First-principles data

BaLaAgS3 in No. 63 by SevenNet-l3i5 (machine-learned potential) → formation energy per atom -1.7 eV atom⁻¹
wurtzite GaP in P63mc, at 0.5 GPa by WC → calculated E_gap 1.3 eV [experiment: GaP (P63mc): band gap = 2.19 eV (nanostructure, film, 10 K, photoluminescence excitation)]
Ge3C in No. 44 by DFT-PBEsol → formation energy per atom 0.4 eV atom⁻¹
magnesium tin nitride (MgSnN2) in No. 122, -2% uniaxial strain parallel to [100] by PBEsol on HSE06 bands + spin-orbit coupling (remark: doubtful) → Tr(μh)/3 at T = 300 K 38.22 cm²/Vs, hole mobility along the stress direction at 300 K 47.12 cm²/Vs, 300 K mobility of holes averaged over directions perpendicular to the stress 33.77 cm²/Vs
ordered Sc0.5In0.5N in No. 59 by mBJ → calculated E_gap 2.7 eV
ordered Sn0.5Si0.5HfO4 in No. 65 by hybrid DFT (HSE06) → calculated E_gap 3.6 eV
LiAgGa2S4 in No. 82 by MACE-MPA-0 (machine-learned potential) → softest optical mode frequency at q = 0 (negative if unstable) 55.30 cm^-1
SrCu2GaSn in No. 44 by DFT (r2SCAN) (remark: without LO-TO splitting) → maximum zone-center phonon frequency (no LO-TO splitting) 203 cm^-1
CsClF2 in No. 166 by DFT (r2SCAN) (remark: without LO-TO splitting) → maximum zone-center phonon frequency (no LO-TO splitting) 453 cm^-1
CdThBr6 in C2/m by rVV10 (remark: doubtful) → hole effective mass (harmonic mean over directions) 1.699 m₀
YIn2GaN4 in No. 156 by PET-MAD-S 1.6 (machine-learned potential) → softest optical mode frequency at q = 0 (negative if unstable) 59.43 cm^-1, Tr(κL)/3 at 300 K 29.05 W/m·K, κL (⊥ c, 300 K) 34.91 W/m·K, lattice thermal conductivity parallel to c (300 K) 17.32 W/m·K, κl,avg (300 K, no isotope scattering) 29.34 W/m·K
calcium zirconate (CaZrO3) in No. 63 by DFT (r2SCAN) → average volume per atom 13 A^3/atom [experiment: CaZrO3 (Pm-3m): volume = 12.99 Å³/atom (diffraction)]
D022 NbNi3 by DFT-PBEsol → electron-phonon resistivity at 300 K 11 uOhm cm
CaRuPdIn in No. 216 by PET-OMat-S (machine-learned potential) → softest optical mode frequency at q = 0 (negative if unstable) 111.3 cm^-1
NbTiSi in No. 139 by r2SCAN+rVV10 → calculated E_gap 0.0 eV
rock-salt lead selenide, sheared by +4.5% between the [110] and [001] axes by rVV10 → strain energy 3.204 meV atom⁻¹, τ 0.747 GPa
BePbSn2Te4 in P2/m by PET-OMAD-S (machine-learned potential) (remark: without LO-TO splitting) → maximum zone-center phonon frequency (no LO-TO splitting) 177 cm^-1
PbSn2Se2Te in P3m1 by BEEF-vdW (remark: doubtful: the gap is so narrow that the bands may be inverted) → electron effective mass m* 0.13 m₀
gallium vanadate (GaVO4) in No. 216 by LDA+U → calculated E_gap 3.7 eV
W2SnP in P4mm by SOGGA11 → softest optical mode frequency at q = 0 (negative if unstable) 98.67 cm^-1
Sc4GeSe2Te in No. 10 by DFT (LDA) → formation energy per atom -1.5 eV atom⁻¹
IrCoGeSi in No. 31 by r2SCAN+rVV10 → N(E) within ~0.2 eV of EF 0.472 states/eV per atom
InGaTe3 in No. 36, +1.5% uniaxial strain parallel to [100] by PET-MAD-S 1.6+D3(BJ) (machine-learned potential) → softest optical mode frequency at q = 0 (negative if unstable) 25.21 cm^-1
ordered W0.5Mo2.5Al in No. 115 by SevenNet-0 (machine-learned potential) → Hill shear modulus 92.07 GPa, isotropic Young's modulus in the Voigt–Reuss–Hill (VRH) scheme 245.7 GPa, elastic modulus C11 404.7 GPa, elastic modulus C12 162.4 GPa, elastic modulus C13 166.1 GPa, elastic modulus C33 427.9 GPa
rock-salt NbC in Fm-3m, +2.25% uniaxial strain along [111], other dimensions held by PET-MAD-S 1.6 (machine-learned potential) → strain energy 5.510 meV atom⁻¹, σ (uniaxial, tension positive) 7.352 GPa
ordered Ga0.25Al0.75P0.5As0.5 in No. 25 by DFT-PBEsol → calculated E_gap 1.3 eV
SnZn3Se2STe in No. 8 by hybrid DFT (HSE06) (remark: without LO-TO splitting) → maximum zone-center phonon frequency (no LO-TO splitting) 287 cm^-1
Cs2PdBr4 in I4/mmm by rSCAN (remark: doubtful: it includes the strain energy of another functional's geometry) → formation energy per atom -1.5 eV atom⁻¹
La2YF3Br6 in C2/m by PET-MAD-S 1.6+D3(BJ) (machine-learned potential) (remark: doubtful: it relaxed to a cell whose proportions differ from the given one's by over 8%) → bulk modulus B 21 GPa
Ba4Se3Te in I4/mmm by DFT-PBEsol → elastic modulus C13 12.35 GPa, elastic modulus C33 89.80 GPa, elastic modulus C44 14.13 GPa, Poisson's ratio (Voigt–Reuss–Hill average) 0.263, speed of sound (longitudinal, polycrystalline) 3.582 km s⁻¹, transverse wave speed cT in a polycrystalline solid 2.033 km s⁻¹
NbAu4 in No. 87, -1.6% uniaxial strain parallel to [001] by HSEsol → N(E) within ~0.2 eV of EF 0.629 states/eV per atom, strain energy 1.761 meV atom⁻¹, σ (uniaxial, tension positive) -1.891 GPa
Zr3SiO8 in No. 121 by DFT (r2SCAN) → average volume per atom 11 A^3/atom